Simulation summary

Sr₂GeO₄ (P2₁/c) / DFT (PBEsol) / cell volume per atom 14.8 Å^3/atom
K₂NiPbO₄ (P2/m), FM ordering / r2SCAN+rVV10 / calculated bandgap energy 1.05 eV
C₄H₅NO₄Se (P1̄) / rVV10 / bulk modulus B_0 13 GPa
Cu2Sc4AsPSe4 (C222) / DFT (PBEsol) / ΔH_f -0.92 eV per atom
P₂O₂Se (I4/mmm) / DFT (PBEsol) / lowest zone-center optical phonon frequency (negative if imaginary) -396.3 1/cm
InGaAl₆Sb₈ (Cm) / WC / calculated min. direct gap 0.564 eV
MgIn (C2/m) / vdW-DF-cx / cell volume per atom 23.6 Å^3/atom; vs observed: MgIn (P4/mmm): volume 23.03 Å³/atom (diffraction)
ZrCoSi₃ (Cmmm) / DFT (r2SCAN) / electronic density of states near the Fermi level (within about 0.2 eV) 0.292 states/eV per atom